DFT results

At the r2SCAN level, Cs2BaMnBr6 (space group P-3m1) shows a mean electron mass of 1.54 m_e.
At the GFN1-xTB (tight binding) level, tetragonal CdCu2I4 (space group #121) shows a mean electron mass of 0.33 m_e.
According to TASK, CsRbP2F8 (space group C2) has a mean electron mass of 1.93 m_e.
At the PBEsol level, monoclinic Zn5Se3STe (space group #8) shows a mean electron mass of 0.10 m_e.
According to PBEsol, tetragonal AgLi2PS4 (space group #121) has a mean electron mass of 0.59 m_e.
According to r²SCAN+D3(BJ)-ATM, tetragonal InCd2KTe4 (space group #121) has a mean electron mass of 0.13 m_e.
According to LDA, rhombohedral Mg5Se4Te (space group #160) has a mean electron mass of 0.17 m_e.
According to r²SCAN-L, rhombohedral V3HfS6 (space group #148) has a mean electron mass of 1.57 m_e.
According to PBEsol+D3(BJ), Cs3H2F (space group P-3m1) has a mean electron mass of 0.53 m_e.
According to PBEsol, orthorhombic BiLi2Rb4Sb (space group #38) has a mean electron mass of 0.12 m_e.
According to PBEsol, tetragonal InCuSe2 (space group #121) has a mean electron mass of 0.22 m_e. In the lab, InCuSe2 (chalcopyrite, I-42d) shows an electron mass of 0.09 m_e.
According to PBEsol, tetragonal SnCdLiNaTe4 (space group #82) (remark: doubtful) has a mean electron mass of 0.22 m_e.
At the r2SCAN level, orthorhombic Lu4S3O4 (space group #38) shows a mean electron mass of 0.33 m_e.
At the AK13 level, RbLi2Sb (space group Fm-3m) shows a mean electron mass of 0.52 m_e.
At the PBEsol level, rhombohedral Bi3GaAl2Rb3H3 (space group #146) shows a mean electron mass of 0.03 m_e.
At the r2SCAN level, monoclinic MoZnO4 (space group #14) shows a mean electron mass of 2.77 m_e.
According to PBEsol, rhombohedral InScO3 (space group #148) has a mean electron mass of 0.43 m_e.
According to PBEsol, rhombohedral TaRb3SeTe3 (space group #160) has a mean electron mass of 0.96 m_e.
According to PBEsol, tetragonal NaLiCl2 (space group #122) has a mean electron mass of 0.48 m_e.
According to r²SCAN+D3(BJ), monoclinic Y2O2IBr (space group #12) has a mean electron mass of 1.09 m_e.
According to OFR2, monoclinic Sn3TeSeI2 (space group #8) has a mean electron mass of 0.59 m_e.
According to r2SCAN, rhombohedral Al4InPAs4 (space group #160) has a mean electron mass of 0.34 m_e.
According to PBEsol, monoclinic BaSiS3 (space group #12) has a mean electron mass of 0.72 m_e.
At the LDA level, tetragonal Rb2CsTeF (space group #123) shows a mean electron mass of 0.24 m_e.